* cubic Ba2BiTaO6 in Fm-3m, +1.5% uniaxial strain along [001], other dimensions held: HSE06@PBE calculated electronic band gap 3.86 eV; vs observed: Ba2BiTaO6 (R-3): band gap = 3.2 eV (film, 40 nm, optical absorption)